Simulation summary

Crystal	Space group	Case	Theory	Remark	Ionization potential [eV]	experiment
(11-20)-oriented ordered PbSe₀.₅Te₀.₅ surface	R-3m	4.4-Å-thick slab	HSE03	-	4.9	-
(110)-oriented Li₂GeO₃ surface	Cmc2₁	14.3-Å-thick slab	PBEsol	-	6.0	-
YSc₄N₅ (yttrium scandium nitride)	I4/m	(001) surface, 6.8-Å-thick slab	LDA	-	3.8	-
(100)-oriented ordered Zr₀.₅Ti₀.₅O₂ surface	I-4m2	7.8-Å-thick slab	r2SCAN+D3(BJ)	-	7.0	-
Sc₂Ge₂S₅	P-3m1	free-standing 2D crystal, 2-layer slab	LDA	-	6.2	-
(11-20)-oriented InGaNAs surface	P3m1	3.7-Å-thick slab	r2SCAN	-	5.5	-
β-Sn3N4	P63/m	(0001) surface, 3.4 Å film	PBEsol	doubtful: the cells may differ in a second way, such as a distortion that only some of them made, so their differences needn't come from the stated change	6.1	Sn3N4 (Fd-3m): ionisation energy = 5.9 eV (film)
HfTiO4	I-4m2	(100) surface, 5.9 Å film	PBEsol+U	-	6.5	-
diamond cubic Si	Fd-3m	(111) surface, 12.6 Å film, hydrogen-capped	r2SCAN	-	4.9	-
BiSbSe3	R3m	sheet, 1 layer	PBE	-	5.7	-
(10-10)-oriented hexagonal-diamond Ge surface	P6₃/mmc	hydrogen-terminated film, 6.9 Å thick	LDA	-	4.0	-
(100)-oriented LaZnSbO surface	P4/nmm	6.3-Å-thick slab	optB88-vdW	-	2.8	-
(0001)-oriented quartz-type GeO₂ surface	-	9.6-Å-thick slab	optB86b-vdW	-	8.4	-
(001)-oriented scheelite-type HfGeO₄ surface	-	10.5-Å-thick slab	PBEsol	-	7.6	-
(110)-oriented ordered Ge₀.₅Si₀.₅O₂ surface	C222₁	5.0-Å-thick slab	r2SCAN	-	8.8	-
ordered HfS₁.₅Se₀.₅	Cm	free-standing 2D crystal, 3-layer slab	r2SCAN+D3(BJ)	-	6.3	-
(100)-oriented SnGeSi surface	C2/m	hydrogen-terminated film, 6.2 Å thick	PBEsol	-	4.7	-
cubic BAs	F-43m	(110) surface, 16.9 Å film	PBE	-	5.0	-
orthorhombic Sb₂S₃	-	free-standing 2D crystal, 3-layer slab	PBE+D3(BJ)	-	5.4	-
(100)-oriented ordered Ge₀.₂₅Si₀.₇₅ surface	C2/m	hydrogen-terminated film, 6.3 Å thick	LDA	-	4.9	-
WSSe	P-3m1	sheet, 5 layers	LDA+SOC	doubtful	4.7	-
(110)-oriented Pb₃SeTe₂ surface	I4/mmm	12.7-Å-thick slab	PBE0@PBE	-	5.1	-
TiO₂ (titanium oxide)	-	film, in (101) orientation,, thickness: approx. 10 Å	LAK	-	7.2	-
InAlN2	P3m1	(11-20) surface, 5.0 Å film	HSE06	-	5.8	-